Calculated properties

When GeSiC (P3m1) (under uniaxial strain of -1% in the [0001] direction) is calculated with PBEsol, the atomic volume is 13.8 Å³/atom.

We ran r²SCAN on the lanthanum copper oxide La3CuO6 (P2/m) and found that its atomic volume is 14.9 Å³/atom.

When the strontium calcium oxide SrCaO2 (P4/mmm) (3/3 superlattice) is calculated with PET-MAD-S 1.6 (machine-learned potential), the atomic volume is 15.6 Å³/atom.

We ran PBEsol on fluorite-type nickel disilicide (+3.6% biaxial strain parallel to (111)) and found that its atomic volume is 13.6 Å³/atom. Experiment gives unstrained NiSi2 (Fm-3m) a volume of 13.17 Å³/atom (diffraction).

We ran r2SCAN-L on the platinum cobalt silicide PtCoSi (P4/nmm) and found that its atomic volume is 12.8 Å³/atom.

We ran optB88-vdW on the Mo-Al compound MoAl4 (R-3m) and found that its atomic volume is 16.3 Å³/atom.

When the Nb-W-Zn compound Nb2WZn (P4/mmm) is calculated with PBEsol, the atomic volume is 16.1 Å³/atom.

When the indium scandium aluminum antimonide In3ScAl2Sb6 (Pmm2) is calculated with r²SCAN, the atomic volume is 33.3 Å³/atom.

When Ti4Ni3PtGe4 (P-43m) is calculated with MS0, the atomic volume is 15.4 Å³/atom.

We ran PET-OMat-S (machine-learned potential) on the Ca-Al-Nb-Ir compound CaAlNbIr2 (I-4m2) and found that its atomic volume is 19.6 Å³/atom.

We ran PBEsol on the barium lead tungsten oxide BaPbWO6 (P312) (at a pressure of 2 GPa) and found that its atomic volume is 15.9 Å³/atom.

When the scandium gallium aluminum oxide ScGa2AlO6 (R-3) is calculated with HSE06, the atomic volume is 10.2 Å³/atom.